Simulation summary

[hybrid DFT (HSE06)] Ag2PdF4, (010) thin film, about 9 Å thick (on the ordered crystal's own axes), with Br for the outermost F: calculated direct band gap = 2.737 eV
[HISS] Cs2Pd3S4 (Fmmm, orthorhombic): calculated direct band gap = 3.042 eV
[GW (G0W0@r²SCAN)] CdS(100) surface (P42/mnm, tetragonal), 10.6 Å film: calculated direct band gap = 3.136 eV; vs measured: bulk CdS (P63mc): band gap = 2.42 eV (bulk)
[DFT (r2SCAN)] Be2SeTe(110) surface (I-42d, tetragonal), 11.4 Å film: calculated direct band gap = 2.941 eV
[DFT (PBEsol)] LiGaSi2O6 clinopyroxene(001) surface (C2/c, monoclinic), 5.0 Å film: calculated direct band gap = 1.914 eV
[HISS] Sr2Sc2O5 (C2/m), (010) surface, 6.2 Å film: calculated direct band gap = 4.555 eV
[DFT (PBEsol)] ScSbO4 (P21/c, monoclinic): calculated direct band gap = 2.238 eV
[hybrid DFT (HSE06)] Cd3O2Cl2(001) surface (P21/c, monoclinic), 14.9 Å film: calculated direct band gap = 3.016 eV
[HISS] HgZn3STe3(010) surface (Amm2, orthorhombic), 21.2 Å film: calculated direct band gap = 1.281 eV
[DFT (r2SCAN)] SnGeSeTe(010) surface (R3m, rhombohedral), 6.3 Å film: calculated direct band gap = 0.600 eV
[HISS] AgSn2As3(010) surface (Cc, monoclinic), 19.2 Å film: calculated direct band gap = 0.337 eV
[hybrid DFT (HSE06)] Mg3ZnO4(100) surface (Imm2, orthorhombic), 8.7 Å film: calculated direct band gap = 3.898 eV
[hybrid DFT (HSE06)] Tl2PbI4 (C2/m, monoclinic): calculated direct band gap = 2.741 eV
[HISS+SOC] LaVO4 (I41/a), (001) surface, 14.8 Å film: calculated direct band gap = 5.348 eV
[DFT (r2SCAN)] Cu2GeSSe2 (Cmc21, orthorhombic): calculated direct band gap = 0.305 eV
[DFT (r2SCAN)] HfWO4(100) surface (P4/nmm, tetragonal), 3.5 Å film (remark: doubtful: the cells may differ in a second way, such as a distortion that only some of them made, so their differences needn't come from the stated change): calculated direct band gap = 0.324 eV
[DFT (r2SCAN)] Mg2CdHgTe4(11-20) surface (P3m1, trigonal), 4.6 Å film: calculated direct band gap = 2.607 eV
[HISS] avogadrite (KBF4), (100) surface, 13.0 Å film: calculated direct band gap = 10.21 eV
[hybrid DFT (HSE06)] CdO(0001) surface (P63/m, hexagonal), 7.4 Å film: calculated direct band gap = 2.389 eV; vs measured: bulk CdO (Fm-3m): smallest direct gap = 2.28 eV (100 K, thermoreflectance)
[optB88-vdW] SrHgO2, (11-20) thin film, about 12 Å thick, with Mg for the outermost Hg: calculated direct band gap = 2.198 eV
[DFT (r2SCAN)] InGaBi2(110) surface (I-42d, tetragonal), 6.9 Å film: calculated direct band gap = 0.309 eV
[HISS] Rb2TiCl4Br2 (I4/mmm, tetragonal): calculated direct band gap = 3.696 eV
[HSE12s] Bi3AsSe3 (P21/m), (010) surface, 10.5 Å film: calculated direct band gap = 0.492 eV
[r²SCAN-L] BaAs2Te2Se6 (P-1, triclinic): calculated direct band gap = 0.999 eV